Computed values

Ni2AuSn (F-43m, cubic) by DFT (PBEsol) => cell volume per atom 14.5 Å^3/atom
ZrMo2O8 (C2/m, monoclinic), ε_[001] = -0.8%, uniaxial by rev-vdW-DF2 => cell volume per atom 14.9 Å^3/atom; vs experiment: unstrained ZrMo2O8 (C2/c): volume 13.00 Å³/atom (diffraction)
RhCo3 (P-6m2, hexagonal) by MACE-MPA-0 (machine-learned potential) => cell volume per atom 12.0 Å^3/atom
Mg4Zn2STe5 (P3m1, trigonal) by PET-MAD-S 1.6 (machine-learned potential) => cell volume per atom 24.1 Å^3/atom
HgScAu (P63/mmc, hexagonal) by DFT (PBEsol) => cell volume per atom 19.3 Å^3/atom
A15 V3Sb (Pm-3n) by DFT (PBEsol) => cell volume per atom 14.5 Å^3/atom; vs experiment: volume 14.71 Å³/atom (diffraction)
Hf2TlC (P63/mmc), -1.5% uniaxial strain along [0001] by PET-OMAD-S (machine-learned potential) => cell volume per atom 17.3 Å^3/atom
RuRhNiCu (Cmm2, orthorhombic) by PET-OMat-S (machine-learned potential) => cell volume per atom 13.0 Å^3/atom
Mo2Co3Si (P63/mmc, hexagonal) by DFT (PBEsol) => cell volume per atom 11.7 Å^3/atom
LuNi5 (P6/mmm, hexagonal), ε_[0001] = +3%, uniaxial by PET-OMat-S (machine-learned potential) => cell volume per atom 13.4 Å^3/atom; vs experiment: unstrained LuNi5 (P6/mmm): volume 13.39 Å³/atom (diffraction)
ordered ZnS0.8Te0.2 (I-4, tetragonal) by SevenNet-0 (machine-learned potential) => cell volume per atom 21.9 Å^3/atom
CdNb2O6 (C2/m, monoclinic), biaxially strained by -3.6% in the (001) plane by PET-OMAD-S (machine-learned potential) => cell volume per atom 12.8 Å^3/atom
Ta8Co (I4/mmm, tetragonal), biaxially strained by -3% in the (001) plane by r2SCAN meta-GGA => cell volume per atom 16.6 Å^3/atom
L12 Fe3Ga by PET-OMat-S (machine-learned potential) => cell volume per atom 12.2 Å^3/atom; vs experiment: volume 12.45 Å³/atom (diffraction)
cementite-type Cr3C by PET-OMat-S (machine-learned potential) => cell volume per atom 9.7 Å^3/atom
Y3BiO6 (R-3) by DFT (PBEsol) => cell volume per atom 15.3 Å^3/atom